Within RPBE, chalcopyrite CuAlS₂ [No. 122] is found to have a cell length a of 5.398 angstrom and a c-axis lattice parameter of 10.640 angstrom. Experiment gives it a = 5.333, c = 10.435 Å (chalcopyrite, single crystal, X-ray powder diffraction).
CsCl-type CoAl was studied in HSE, where its μ_spin(Co) equals 1.36 Bohr magnetons.
Sr3Cr2O8 [R-3m] was studied in r²SCAN, where its E_f equals -2.71 eV atom⁻¹.
Within SCAN, Li₂In₂GeSe₆ [No. 9] is found to have a cell length a of 12.831 angstrom, a lattice parameter b of 7.513 angstrom, a c-axis lattice parameter of 12.764 angstrom and a ∠(a, c) of 109.86 °. Experimentally, it has a = 12.723, b = 7.453, c = 12.67 Å (single crystal, 296 K, single-crystal diffraction, on the paper's own axes).